DFT results

Q: What does LDA give for Nb$_4$AlC$_2$P (P$\bar{6}$m2)?
A: The electronic DOS in a window of about ±0.4 eV centered on the Fermi energy is 0.388 states/eV per atom.

Q: What does HSE06+D3(BJ) give for a freestanding sheet of PtTe$_2$ (P6$_3$mc) (1 layer)?
A: The calculated band gap is 1.07 eV.
As measured, PtTe2 (layered 1T, P-3m1) has a band gap of 0.5 eV (monolayer, scanning tunneling spectroscopy).